Computed values

Sc2ZnGeO5 [P3m1]; rev-vdW-DF2; onset of strong absorption (10 per μm): 2.774 eV; reflectance at 589 nm: 22.25 %; refractive index at 589 nm: 2.786; extinction coefficient at 589 nm: 0.005; refractive index at 193 nm: 2.173; extinction coefficient at 193 nm: 1.926
3R-TaSe2 [R3m], at a pressure of 2 GPa; rev-vdW-DF2; density of states within about 0.2 eV of the Fermi level: 0.803 states/eV per atom; mean Fermi velocity: 2.712 10⁵ m/s
Cs2AuBi [Cmcm], +1.5% biaxial strain in the (100) plane; PBEsol; electron effective mass: 0.21 m_e
Ag2AlGaS4 [I-42m]; PBEsol (remark: doubtful); static dielectric constant: 9.2
Ta4Te7S [Pm], +4.5% biaxial strain in the (001) plane; rev-vdW-DF2 (remark: doubtful: this method may have relaxed the cell to another structure than the given one); density of states within about 0.4 eV of the Fermi level: 0.701 states/eV per atom; energy relative to the unstrained cell: 45.30 meV/atom; mean in-plane stress, positive in tension: 4.721 GPa
MnFe4Pd2Ni [P4/mmm]; r2SCAN; lattice constant a: 2.669 Å; lattice constant c: 14.60 Å; density: 8.778 g/cm³; mean distance to the nearest neighbour: 2.602 Å; shortest distance from Ni to its first shell of neighbours: 2.513 Å; longest distance from Ni to its first shell of neighbours: 2.669 Å
Co3Ru [P-6m2]; WC; magnetic moment: 1.00 μB/atom
FeB [Cmcm], parallel spins; PBEsol+SOC; magnetic moment: 0.56 μB/atom [experiment: FeB (beta-FeB type, Pnma): saturation moment per atom = 0.55 μB (4 K, magnetometry)]